How well do first-principles methods describe KHg(SCN)3 (P21/m)?

Volume. Calculations give 20.98 Å³/atom with r²SCAN. Experiment gives 20.79 Å³/atom (293 K, diffraction).